Calculated properties

[r2SCAN+D3(BJ)] gallium(III) arsenide (P42/mnm): average volume per atom = 23.8 A^3/atom; vs experiment: GaAs (F-43m): volume = 22.59 Å³/atom (diffraction)
[PBEsol] HfGe (Cmcm): average volume per atom = 17.8 A^3/atom
[M06-HF] CdSiN2 (I-42d), at 4 GPa: theoretical band gap = 9.61 eV
[MS2] RhNa2CsCl6 (R-3), pressurized to 8 GPa: theoretical band gap = 2.69 eV
[HSE06] rock-salt yttrium mononitride, +3.6% shear deformation between [001] and [110] (remark: without LO-TO splitting): highest Γ-point phonon frequency = 207 cm^-1
[PET-MAD-S 1.6 (machine-learned potential)] CsClF6 (R-3): average volume per atom = 16.9 A^3/atom
[WC] SmCu2Ge2 (I4/mmm) (remark: not the ground state): mean density of states in a window of roughly ±0.2 eV centred on E_F = 2.000 states/eV per atom, spin polarization P close to the Fermi level = 84.29 %, largest single-site spin moment (m_max) = 5.504 μB
[HSE06] NbCa5O6 (C2/m), under uniaxial strain of +2.4% in the [100] direction: theoretical band gap = 0.00 eV
[MACE-MPA-0 (machine-learned potential)] NiPtHf2Ge2 (R3m): average volume per atom = 18.2 A^3/atom
[HSE06] Ce2N2Se (P-3m1), under biaxial strain of -3% in the (0001) plane, other dimensions fixed: theoretical minimum direct band gap = 2.027 eV, strain energy per atom = 32.21 meV atom⁻¹, average in-plane stress (σ_xx + σ_yy)/2 (tensile > 0) = -10.35 GPa
[PBEsol] BiBa4TeSBr (I-4m2): electron effective mass m* = 0.33 m_e
[r2SCAN+D3(BJ)] In7P2As4Sb (R3m): theoretical band gap = 0.00 eV
[CHGNet 0.3.0 (machine-learned potential)] Hf3BN2 (Immm), under biaxial strain of -2.25% in the (001) plane, other dimensions fixed: strain energy per atom = 25.39 meV atom⁻¹, average in-plane stress (σ_xx + σ_yy)/2 (tensile > 0) = -14.77 GPa
[r2SCAN] CuNb (P4/mmm): (ρλ)_ab = 4.749 10⁻¹⁶ Ω m², ρλ along the c-axis = 11.55 10⁻¹⁶ Ω m²
[LDA] Zn5Se3STe (Cm), -1% biaxial strain in the (001) plane: strain energy per atom = 1.373 meV atom⁻¹, average in-plane stress (σ_xx + σ_yy)/2 (tensile > 0) = -0.970 GPa
[PBEsol] ThCr2Si2-type Rh2BaAs2: formation energy = -0.84 eV per atom